formula, symmetry, system, lab value, theory, remark, theoretical electronic band gap [eV]
AlZrSr2O6, Fm-3m, using the Sr2TiAlO6 cell parameters, -, r2SCAN, -, 0.00
ZnK2O2, Ibam, -, -, evGW0@r²SCAN, -, 4.40
SrNi2Ge, P63/mmc, -, -, HSE06, -, 0.00
TlRbCs2F4, P2/m, -, -, HSE12s, -, 5.44
ZnPtNiLa2, Cm, -, -, HSE06, -, 0.00
elemental potassium, Im-3m, -, "band gap 0 eV (bcc, a metal, no gap)", r2SCAN, -, 0.00
Cu2Sb-type MnAlGe, P4/nmm, +2% biaxial strain in the (110) plane, "unstrained MnAlGe (P4/nmm): band gap 0 eV (metallic, no gap)", PBEsol, -, 0.00
Ru5GeSi4, P4/mmm, -, -, MS2, -, 0.00
Co3PtSr2, R-3m, -, -, HSE06, -, 0.00
Be3Fe, P4/mmm, -0.8% [110] uniaxial strain, -, PBEsol, not the ground state, 0.00
Hg2STe, P3m1, -, -, SG4, -, 0.00
OsScNaH6, F-43m, -, -, r2SCAN, -, 3.15
CuAu7, Fmmm, -, -, HSE06, -, 0.00
InAl3N4, Amm2, "+3% biaxial strain in the (001) plane, other dimensions held", -, r²SCAN+D3(BJ), -, 2.21
YKTe2, R3m, -, -, LDA, -, 1.26
zinc monoselenide, P3m1, using the ZnS cell parameters, unstrained ZnSe (F-43m): band gap 2.7 eV (bulk), RS-DDH, -, 3.10
AlCuLa, Imm2, -, -, HSE06, -, 0.00
Zr2N2Se, P63/mmc, (0001) in-plane biaxial strain of +0.5%, -, HISS, -, 1.56
Al2BiScO6, R3, -, -, DD-r²SCANH, -, 4.86
Sr4SbTe2Cl, I4/mmm, "(100) in-plane biaxial strain of +2.4%, no out-of-plane cell relaxation", -, TM, -, 1.19
In4Rb2IClBr4, Cmmm, -, -, PBEsol, -, 1.57
Zr3Ag, I4/mmm, -, -, r2SCAN, -, 0.00
Zn4CdS3Se2, R3m, -, -, Hartree-Fock, -, 8.13
Sn2Hg3Cs2S8, P-1, -, -, HSE12s, -, 2.81